First-principles data

We ran vdW-DF-cx on NaCl-type barium selenide and found that its orientation-averaged shear modulus G is 22.7 GPa, its E$_{iso}$ is 57.3 GPa, its ν (polycrystalline) is 0.262, its elastic stiffness c11 is 95.9 GPa, its elastic stiffness c12 is 12.2 GPa and its elastic stiffness c13 is 12.2 GPa.
In the lab, GaSb (F-43m) shows a shear modulus of 35.4 GPa (zincblende, isotropic polycrystal average), a Young's modulus of 76 GPa (sphalerite), a Poisson's ratio of 0.248 (isotropic average of measured elastic constants), a C11 of 88.4 GPa (at 298 K, from ultrasonic wave velocities) and a C12 of 40.4 GPa (ZnS type, single crystal, adiabatic). We ran HSE on cubic gallium antimonide and found that its orientation-averaged shear modulus G is 35.9 GPa, its E$_{iso}$ is 88.1 GPa, its ν (polycrystalline) is 0.225, its elastic stiffness c11 is 87.0 GPa, its elastic stiffness c12 is 36.7 GPa and its elastic stiffness c13 is 36.7 GPa.
We ran r2SCAN+rVV10 on Ca4LaO(BO3)3 (space group Cm) and found that its orientation-averaged shear modulus G is 41.1 GPa, its E$_{iso}$ is 109 GPa, its ν (polycrystalline) is 0.328, its elastic stiffness c11 is 161 GPa, its elastic stiffness c12 is 71.9 GPa and its elastic stiffness c13 is 88.5 GPa.
Measurements on Zr2Ni (I4/mcm) find a C11 of 159 GPa (CuAl2 (C16) type), a C12 of 134 GPa (CuAl2 (C16) type) and a C13 of 85.7 GPa (single crystal, 293 K). Measurements on Zr2Ni (I4/mcm) find a Young's modulus of 76.82 GPa (polycrystal, film, nanoindentation). We ran vdW-DF-cx on C16 Zr$_{2}$Ni (space group No. 140) and found that its orientation-averaged shear modulus G is 23.7 GPa, its E$_{iso}$ is 67.1 GPa, its ν (polycrystalline) is 0.414, its elastic stiffness c11 is 176 GPa, its elastic stiffness c12 is 132 GPa and its elastic stiffness c13 is 94.8 GPa.
Measurements on MgF2 (P42/mnm) find a shear modulus of 54.7 GPa, a Young's modulus of 114 GPa (polycrystal, hot-pressed), a Poisson's ratio of 0.27, a C11 of 138 GPa (single crystal), a C12 of 89.5 GPa (sellaite, single crystal) and a C13 of 62 GPa (single crystal). We ran PBE+D3 on rutile magnesium fluoride (space group No. 136) and found that its orientation-averaged shear modulus G is 50.5 GPa, its E$_{iso}$ is 129 GPa, its ν (polycrystalline) is 0.278, its elastic stiffness c11 is 132 GPa, its elastic stiffness c12 is 87.5 GPa and its elastic stiffness c13 is 60.6 GPa.
When B1 cerium monosulfide is calculated with RPBE, the orientation-averaged shear modulus G is 48.8 GPa, the E$_{iso}$ is 118 GPa, the ν (polycrystalline) is 0.208, the elastic stiffness c11 is 195 GPa, the elastic stiffness c12 is 3.6 GPa and the elastic stiffness c13 is 3.6 GPa.
When L12 ZrRh$_{3}$ is calculated with BLYP, the orientation-averaged shear modulus G is 92.8 GPa, the E$_{iso}$ is 239 GPa, the ν (polycrystalline) is 0.286, the elastic stiffness c11 is 277 GPa, the elastic stiffness c12 is 140 GPa and the elastic stiffness c13 is 140 GPa.
Measurements on Be (P63/mmc) find a shear modulus of 143 GPa (hcp), a Young's modulus of 289 GPa (293 K), a Poisson's ratio of 0.05 (isotropic), a C11 of 292 GPa (single crystal), a C12 of 26.7 GPa (hcp, single crystal, 298 K) and a C13 of 14 GPa (single crystal, 298 K, adiabatic). We ran RPBE on beryllium (Be) (space group No. 194) and found that its orientation-averaged shear modulus G is 152 GPa, its E$_{iso}$ is 320 GPa, its ν (polycrystalline) is 0.0504, its elastic stiffness c11 is 303 GPa, its elastic stiffness c12 is 27.0 GPa and its elastic stiffness c13 is 11.1 GPa.
Experimentally, TaB2 (P6/mmm) has a shear modulus of 228 GPa (powder) and a Young's modulus of 550 GPa. When AlB2-type TaB2 (space group P6/mmm) is calculated with r2SCAN+D4, the orientation-averaged shear modulus G is 212 GPa, the E$_{iso}$ is 521 GPa, the ν (polycrystalline) is 0.231, the elastic stiffness c11 is 635 GPa, the elastic stiffness c12 is 149 GPa and the elastic stiffness c13 is 219 GPa.
We ran vdW-DF3-opt2 on Zr$_{2}$InC MAX phase (space group No. 194) and found that its orientation-averaged shear modulus G is 85.9 GPa, its E$_{iso}$ is 210 GPa, its ν (polycrystalline) is 0.220, its elastic stiffness c11 is 259 GPa, its elastic stiffness c12 is 66.1 GPa and its elastic stiffness c13 is 63.2 GPa.
We ran revPBE on EuIrGe$_{3}$ (space group No. 107) and found that its orientation-averaged shear modulus G is 40.7 GPa, its E$_{iso}$ is 106 GPa, its ν (polycrystalline) is 0.298, its elastic stiffness c11 is 152 GPa, its elastic stiffness c12 is 43.3 GPa and its elastic stiffness c13 is 61.4 GPa.
We ran BLYP on mullite-type PbAlO(BO$_{3}$) and found that its orientation-averaged shear modulus G is 40.4 GPa, its E$_{iso}$ is 100 GPa, its ν (polycrystalline) is 0.244, its elastic stiffness c11 is 63.3 GPa, its elastic stiffness c12 is 27.6 GPa and its elastic stiffness c13 is 63.1 GPa.
Experimentally, NdPO4 (P21/c) has a shear modulus of 63 GPa (polycrystal) and a Young's modulus of 157 GPa (polycrystal). When neodymium phosphate (NdPO$_{4}$) (space group No. 14) is calculated with HSEsol, the orientation-averaged shear modulus G is 65.1 GPa, the E$_{iso}$ is 168 GPa, the ν (polycrystalline) is 0.287, the elastic stiffness c11 is 282 GPa, the elastic stiffness c12 is 74.6 GPa and the elastic stiffness c13 is 79.2 GPa.
When reedmergnerite (NaSi$_{3}$BO$_{8}$) is calculated with HSEsol, the orientation-averaged shear modulus G is 49.6 GPa, the E$_{iso}$ is 121 GPa, the ν (polycrystalline) is 0.226, the elastic stiffness c11 is 228 GPa, the elastic stiffness c12 is 11.5 GPa and the elastic stiffness c13 is 50.0 GPa.
In the lab, V3Si (Pm-3n) shows a Young's modulus of 213 GPa (ultrasonic), a Poisson's ratio of 0.298, a C11 of 233.6 GPa (single crystal, 77 K, ultrasonic) and a C12 of 151 GPa (A15, single crystal, 77 K). We ran vdW-DF2 on A15 V3Si (space group Pm-3n) and found that its orientation-averaged shear modulus G is 43.4 GPa, its E$_{iso}$ is 120 GPa, its ν (polycrystalline) is 0.386, its elastic stiffness c11 is 220 GPa, its elastic stiffness c12 is 153 GPa and its elastic stiffness c13 is 153 GPa.
When Mg3Al2Si3O12 (Ia-3d) is measured, the shear modulus is 92 GPa (pyrope, garnet, single crystal, 298 K), the Poisson's ratio is 0.274 (295 K, Voigt-Reuss-Hill average of measured elastic constants), the C11 is 296.2 GPa (pyrope, garnet, single crystal, 298 K) and the C12 is 117 GPa (pyrope, garnet, single crystal, 298 K). We ran r2SCAN+D4 on pyrope (Mg$_{3}$Al$_{2}$Si$_{3}$O$_{12}$) and found that its orientation-averaged shear modulus G is 95.8 GPa, its E$_{iso}$ is 244 GPa, its ν (polycrystalline) is 0.272, its elastic stiffness c11 is 307 GPa, its elastic stiffness c12 is 114 GPa and its elastic stiffness c13 is 114 GPa.
As measured, Ca3Fe2Si3O12 (Ia-3d) has a shear modulus of 90 GPa (andradite garnet), a C11 of 289 GPa (andradite, garnet, single crystal, 298 K, 96 mol% andradite) and a C12 of 92 GPa (andradite, garnet, single crystal, 298 K, 96 mol% andradite). When andradite garnet Ca$_{3}$Fe$_{2}$Si$_{3}$O$_{12}$ is calculated with AM05, the orientation-averaged shear modulus G is 78.1 GPa, the E$_{iso}$ is 198 GPa, the ν (polycrystalline) is 0.267, the elastic stiffness c11 is 253 GPa, the elastic stiffness c12 is 85.5 GPa and the elastic stiffness c13 is 85.5 GPa.
We ran AM05 on scheelite-type PbWO4 (space group I41/a) and found that its orientation-averaged shear modulus G is 24.4 GPa, its E$_{iso}$ is 65.5 GPa, its ν (polycrystalline) is 0.341, its elastic stiffness c11 is 106 GPa, its elastic stiffness c12 is 62.2 GPa and its elastic stiffness c13 is 49.0 GPa.
When Ni2Si (Pnma) is measured, the Young's modulus is 160.88 GPa. We ran vdW-DF2 on delta-dinickel silicide (remark: it relaxed far from the starting structure) and found that its orientation-averaged shear modulus G is 36.8 GPa, its E$_{iso}$ is 102 GPa, its ν (polycrystalline) is 0.383, its elastic stiffness c11 is 154 GPa, its elastic stiffness c12 is 143 GPa and its elastic stiffness c13 is 108 GPa.
We ran GGA-PBEsol on tetragonal cerium vanadate (space group No. 141) and found that its orientation-averaged shear modulus G is 43.0 GPa, its E$_{iso}$ is 115 GPa, its ν (polycrystalline) is 0.342, its elastic stiffness c11 is 216 GPa, its elastic stiffness c12 is 37.3 GPa and its elastic stiffness c13 is 80.0 GPa.
Measurements on MnAl2O4 (Fd-3m) find a shear modulus of 88.7 GPa (single crystal, Brillouin scattering), a C11 of 271.3 GPa (single crystal, Brillouin scattering) and a C12 of 164.8 GPa (single crystal, Brillouin scattering). When MnAl2O4 spinel (space group Fd-3m) is calculated with PBE0, the orientation-averaged shear modulus G is 85.7 GPa, the E$_{iso}$ is 225 GPa, the ν (polycrystalline) is 0.313, the elastic stiffness c11 is 276 GPa, the elastic stiffness c12 is 164 GPa and the elastic stiffness c13 is 164 GPa.
When NaCl-type cesium hydride is calculated with PBE+D3, the orientation-averaged shear modulus G is 7.41 GPa, the E$_{iso}$ is 17.8 GPa, the ν (polycrystalline) is 0.201, the elastic stiffness c11 is 25.1 GPa, the elastic stiffness c12 is 2.3 GPa and the elastic stiffness c13 is 2.3 GPa.
Experimentally, Ca2MgSi2O7 (P-421m) has a C11 of 175 GPa (295 K, piezoelectric resonance) and a C13 of 66 GPa (295 K, piezoelectric resonance). When dicalcium magnesium disilicate (Ca$_{2}$MgSi$_{2}$O$_{7}$) (space group No. 113) is calculated with r2SCAN+rVV10, the orientation-averaged shear modulus G is 42.7 GPa, the E$_{iso}$ is 112 GPa, the ν (polycrystalline) is 0.313, the elastic stiffness c11 is 163 GPa, the elastic stiffness c12 is 89.3 GPa and the elastic stiffness c13 is 57.4 GPa.
Experiment gives Ti2SnC (P63/mmc) a shear modulus of 83.9 GPa, a Young's modulus of 207.4 GPa and a Poisson's ratio of 0.24. We ran RPBE on titanium tin carbide MAX phase and found that its orientation-averaged shear modulus G is 87.3 GPa, its E$_{iso}$ is 213 GPa, its ν (polycrystalline) is 0.220, its elastic stiffness c11 is 247 GPa, its elastic stiffness c12 is 77.1 GPa and its elastic stiffness c13 is 62.9 GPa.
Measurements on Ti2O3 (R-3c) find a shear modulus of 94.5 GPa and a Poisson's ratio of 0.302 (α-Al2O3 type, 296 K, Hill average of single-crystal constants, ultrasonic pulse). We ran PBE0 on α-titanium(III) oxide and found that its orientation-averaged shear modulus G is 78.1 GPa, its E$_{iso}$ is 208 GPa, its ν (polycrystalline) is 0.330, its elastic stiffness c11 is 342 GPa, its elastic stiffness c12 is 144 GPa and its elastic stiffness c13 is 143 GPa.
In experiments on NbC (Fm-3m), the shear modulus is 198 GPa (room-temperature experiment of Brown et al. 1966), the Young's modulus is 580 GPa, the Poisson's ratio is 0.21 (fcc), the C11 is 620 GPa (rock salt, single crystal) and the C12 is 200 GPa (rock salt, single crystal). We ran revTPSS on rock-salt NbC (space group Fm-3m) and found that its orientation-averaged shear modulus G is 214 GPa, its E$_{iso}$ is 523 GPa, its ν (polycrystalline) is 0.221, its elastic stiffness c11 is 710 GPa, its elastic stiffness c12 is 114 GPa and its elastic stiffness c13 is 114 GPa.
Experiment gives FeS2 (Pa-3) a shear modulus of 132.5 GPa (pyrite, isotropic polycrystalline average), a Young's modulus of 299.9 GPa (pyrite), a Poisson's ratio of 0.137 (pyrite), a C11 of 377 GPa (single crystal, x-ray thermal diffuse scattering) and a C12 of 32 GPa (single crystal, x-ray thermal diffuse scattering). When pyrite FeS2 (space group Pa-3) is calculated with r2SCAN0, the orientation-averaged shear modulus G is 135 GPa, the E$_{iso}$ is 296 GPa, the ν (polycrystalline) is 0.0943, the elastic stiffness c11 is 341 GPa, the elastic stiffness c12 is 12.0 GPa and the elastic stiffness c13 is 12.0 GPa.
When terbium tetraboride (TbB$_{4}$) (space group No. 127) is calculated with r2SCAN+D4, the orientation-averaged shear modulus G is 157 GPa, the E$_{iso}$ is 369 GPa, the ν (polycrystalline) is 0.175, the elastic stiffness c11 is 474 GPa, the elastic stiffness c12 is 76.5 GPa and the elastic stiffness c13 is 34.7 GPa.
When Sr2Co2O5 (space group Ima2) is calculated with LAK, the orientation-averaged shear modulus G is 49.3 GPa, the E$_{iso}$ is 128 GPa, the ν (polycrystalline) is 0.293, the elastic stiffness c11 is 160 GPa, the elastic stiffness c12 is 81.6 GPa and the elastic stiffness c13 is 70.0 GPa.
In experiments on B4C (R-3m), the shear modulus is 186 GPa (300 K) and the Young's modulus is 450 GPa (technical ceramic). In experiments on B4C (phase not stated), the Poisson's ratio is 0.17 (ceramic, hot pressed, minor secondary phases, porosity below 0.1%, dynamic). When boron carbide (B$_{4}$C) (space group No. 8) is calculated with vdW-DF-cx, the orientation-averaged shear modulus G is 195 GPa, the E$_{iso}$ is 459 GPa and the ν (polycrystalline) is 0.178.
In the lab, BeO (P63mc) shows a shear modulus of 145 GPa (ceramic, Thermalox grade, sample density 2.84 g/cm3), a Young's modulus of 345 GPa, a Poisson's ratio of 0.26 (ceramic, 99.5% BeO), a C11 of 460.6 GPa (single crystal, 300 K), a C12 of 126.5 GPa (wurtzite, single crystal, 298 K, adiabatic) and a C13 of 88.48 GPa (hexagonal, single crystal, 298 K). When α-beryllium oxide is calculated with PBE0, the orientation-averaged shear modulus G is 167 GPa, the E$_{iso}$ is 402 GPa, the ν (polycrystalline) is 0.206, the elastic stiffness c11 is 464 GPa, the elastic stiffness c12 is 128 GPa and the elastic stiffness c13 is 91.5 GPa.
As measured, InP (F-43m) has a shear modulus of 33 GPa, a Young's modulus of 89 GPa, a Poisson's ratio of 0.37 (zincblende, single crystal, 300 K, stress and strain within (111) plane, derived from measured elastic constants, ultrasound velocity), a C11 of 102.2 GPa (zinc blende, 300 K) and a C12 of 56.1 GPa. We ran LAK on cubic indium phosphide (space group No. 216) and found that its orientation-averaged shear modulus G is 35.4 GPa, its E$_{iso}$ is 90.4 GPa, its ν (polycrystalline) is 0.276, its elastic stiffness c11 is 97.9 GPa, its elastic stiffness c12 is 52.1 GPa and its elastic stiffness c13 is 52.1 GPa.